How well do first-principles methods describe fcc NpH2?

Formation energy. Calculations give -0.558 eV/atom with DFT-r2SCAN. In the lab it is -117.1 kJ/mol, or -0.4047 eV/atom (formation enthalpy).

Density. Calculations give 10.4 g/cm³ with DFT-r2SCAN. In the lab it is 10.41 g/cm³ (fluorite).